1. Re3As7 (space group Im-3m, cubic): r²SCAN atomic volume 17.0 Å3/atom; vs measured: volume = 16.54 Å³/atom (diffraction)
2. lithium telluride (space group Fd-3m, cubic): r²SCAN net spin moment 0.00 Bohr magnetons per atom